Q: What does BEEF-vdW give for cubic Na2CaZnF6 (No. 225)?
A: The mean electron mass is 0.58 electron masses.

Task: estimate the SevenNet-l3i5 (machine-learned potential) result for tetragonal Zr4NiPd (No. 123).
Answer: shear modulus (Hill average) 26.82 GPa, Young's modulus (Hill average) 75.16 GPa, elastic constant C11 163.0 GPa, elastic constant C12 99.90 GPa, elastic constant C13 113.1 GPa and elastic constant C33 167.2 GPa

Q: What does TM give for Sr3PbSe4 (P4/mmm)?
A: The volume is 30.0 Å³ per atom.

Task: estimate the r2SCAN+D3(BJ)-ATM result for BaCu2Al (C2/m).
Answer: volume 22.6 Å³ per atom

Task: estimate the r2SCAN+D3(BJ)+SOC result for Cu2CdSnSe3S (Cm).
Answer: energy of formation -0.46 eV per atom

Task: estimate the HSE06 result for orthorhombic CoCuAg8 (No. 65) (remark: not the ground state).
Answer: energy of formation 0.04 eV per atom

Q: What does HISS give for tetragonal CsKPdH2 (No. 107)?
A: The theoretical band gap is 1.97 eV.

Task: estimate the r2SCAN result for rhombohedral Sn2Pb3Se2Te3 (No. 160) (uniaxial strain ∥ [1-100]: -0.8%).
Answer: lattice constant c 54.95 Å, density 7.370 g/cm³, mean distance to the nearest neighbour 3.113 Å, shortest distance from Se to its first shell of neighbours 3.011 Å and longest distance from Se to its first shell of neighbours 3.119 Å

Task: estimate the HSE06 result for rhombohedral cobalt titanate (No. 148).
Answer: net moment 0.60 μB per atom

Task: estimate the BLYP+D3(BJ) result for CdSiN2 (I-42d).
Answer: volume 12.0 Å³ per atom

Q: What does revPBE0 give for rhombohedral CdZn3SeTe3 (No. 160) (at 2 GPa)?
A: The theoretical smallest direct gap is 2.566 eV.

Q: What does r2SCAN give for orthorhombic BaPdIn2 (No. 63)?
A: The volume is 28.3 Å³ per atom.

Task: estimate the Stillinger-Weber (force field) result for rhombohedral CdZn3S3Se (No. 160) (remark: without LO-TO splitting).
Answer: top optical phonon 454 cm⁻¹

Q: What does N12 give for rhombohedral Mg3ZnS2Te2 (No. 160)?
A: The mean electron mass is 0.21 electron masses.

Task: estimate the r2SCAN result for rhombohedral AgGa (No. 166).
Answer: volume 17.0 Å³ per atom
Experiment gives AgGa (Pm-3m) a volume of 15.94 Å³/atom (diffraction).

Q: What does MS2 give for tetragonal Rh2CuAl4 (No. 123) (remark: doubtful)?
A: The density of states within about 0.2 eV of the Fermi level is 0.390 states/eV per atom.